According to PBEsol, copper indium scandium oxide (Cu3In2ScO6) (#12) (remark: doubtful) has a reciprocal of the direction-averaged inverse hole effective mass of 3.517 mₑ.
According to MACE-MPA-0 (machine-learned potential), ordered Ga0.5Al0.5P (#160) (R3m order with 38% unlike pairs) has a V/N of 21 Å³ per atom.
According to B3LYP, Sc2InAl3Mg3O12 (#8) has a calculated bandgap energy of 5.8 eV.
According to PBE+D3(BJ), ordered NbS0.25Se1.75 (#156) (-3% biaxial strain in the (0001) plane) has a V/N of 19 Å³ per atom.
According to HSE06+D4, intermetallic K3Au3Bi2 (#187) has a calculated bandgap energy of 0.0 eV.
At the PBEsol level, ordered CuInS1.5Se0.5 (#5) (+1% uniaxial strain along [010], other dimensions held) shows an energy difference ΔE with respect to the unstrained lattice of 0.616 meV atom⁻¹ and a uniaxial stress σ (positive in tension) of 0.907 GPa.
According to PW91, Mg2CdCaSe4 (Cm) (remark: doubtful) has a reciprocal of the direction-averaged inverse hole effective mass of 1.537 mₑ.
According to r²SCAN+SOC, intermetallic ZnTiAg2 (#225) (on the lattice of ZnTiPt2) has a DOS within ~0.2 eV of EF of 0.430 states/eV per atom and a mean Fermi speed of 4.566 10⁵ m/s.
At the MACE-MPA-0 (machine-learned potential) level, bismuth ruthenium oxide (BiRuO3) (#161) (+1.5% biaxial strain in the (0001) plane) shows a V/N of 13 Å³ per atom.
According to HSE06@PBE, SnGeSi4O12 (#5) (-2% biaxial strain in the (001) plane) has a calculated bandgap energy of 5.5 eV.
At the PBE+D3(BJ) level, tungsten rhenium selenide (WReSe4) (#11) (at 6 GPa) shows a V/N of 19 Å³ per atom.
At the PBE0@PBE level, ordered Mg0.5Cd0.5ZnSiO4 (#5) (-1% biaxial strain in the (010) plane) shows a calculated minimum vertical band gap of 5.278 eV.
According to r2SCAN, ordered MgSn0.5Si0.5N2 (#5) has a calculated minimum vertical band gap of 2.813 eV.
At the LDA level, LiZnP (F-43m) (on the lattice of LiZnAs) shows an average nearest-neighbor distance of 2.516 Å and a mean bond length between the P site and its 8 nearest neighbours of 2.516 Å.
According to PBE, Co2Ag (I4/mcm) has a DOS within ~0.2 eV of EF of 0.910 states/eV per atom, a spin polarisation near the Fermi level of -65.51 % and a largest single-site spin moment (m_max) of 1.746 μ_B.
According to PBE+D3(BJ), tetragonal tin(II) oxide has a stiffness matrix element C33 of 41.50 GPa, a stiffness matrix element C44 of 29.51 GPa and a Voigt-Reuss-Hill Poisson ratio ν_VRH of 0.242.
According to PBE, a free-standing 2D crystal of SnSeTe (on the lattice of MoSeTe) has a DOS within ~0.2 eV of EF of 0.533 states/eV per atom.
According to PBEsol, Sr2TiRuO6 (I4/m) (-1.6% biaxial strain in the (001) plane) (remark: doubtful: the run may have ended in a false, metastable or unconverged electronic or spin state) has a shortest Sr nearest-neighbour distance of 2.614 Å and a distance from strontium to the furthest atom in its first coordination sphere of 2.889 Å.
At the WC level, BaCaSi4 (P2/m) shows a V/N of 23 Å³ per atom.
According to LAK, GeSnO3 (#38) has a V/N of 14 Å³ per atom.
According to r2SCAN, red copper oxide (#224) has a V/N of 13 Å³ per atom. Measurements on it find a volume of 12.97 Å³/atom (diffraction).
At the PBE+D3(BJ) level, ordered Zr0.5Ti0.5SSe (#156) (remark: doubtful) shows a stiffness matrix element C44 of 17.50 GPa and a Voigt-Reuss-Hill Poisson ratio ν_VRH of 0.213.
At the PBEsol level, Ge2Bi2SeSTe3 (#8) (at 8 GPa) shows a distance from germanium to the furthest atom in its first coordination sphere of 2.960 Å and a ΔV/V0 of -14.12 %.
According to rSCAN, titanium niobium nitride (Ti2NbN3) (#164) (+2.4% biaxial strain in the (0001) plane) has a DOS within ~0.2 eV of EF of 0.434 states/eV per atom.
According to PBEsol, tantalum molybdenum carbide (Ta4MoC5) (#166) (-1.5% biaxial strain in the (10-10) plane) has a V/N of 11 Å³ per atom.
At the HSE06 level, ordered Cd0.5Hg0.5S0.5Se0.5 (#156) (+1.6% uniaxial strain along [0001], other dimensions held) shows a calculated bandgap energy of 0.5 eV.
At the PBE level, SrLaZnSbO6 (#216) (remark: doubtful; without LO-TO splitting) shows a highest Γ-point phonon frequency of 749 1/cm.
According to optB88-vdW, ordered W0.5Mo0.5S0.5Te1.5 (#156) has a ΔHf of -0.3 eV/atom.
At the PBEsol level, lead zinc telluride (PbZnTe2) (#160) shows a ΔHf of -0.2 eV/atom.
At the SevenNet-l3i5 (machine-learned potential) level, KLiTa2O6 (R3) (remark: without LO-TO splitting) shows a highest Γ-point phonon frequency of 921 1/cm.
According to LDA, NbWGeSi3 (#38) has a DOS within ~0.2 eV of EF of 0.267 states/eV per atom.
According to LDA, L12 TiPd3 (#221) has a mean Fermi speed of 2.621 10⁵ m/s, a GH of 107.3 GPa, a Hill-averaged Young's modulus of 278.4 GPa, a stiffness matrix element C11 of 329.7 GPa, a stiffness matrix element C12 of 178.2 GPa and a stiffness matrix element C44 of 135.6 GPa.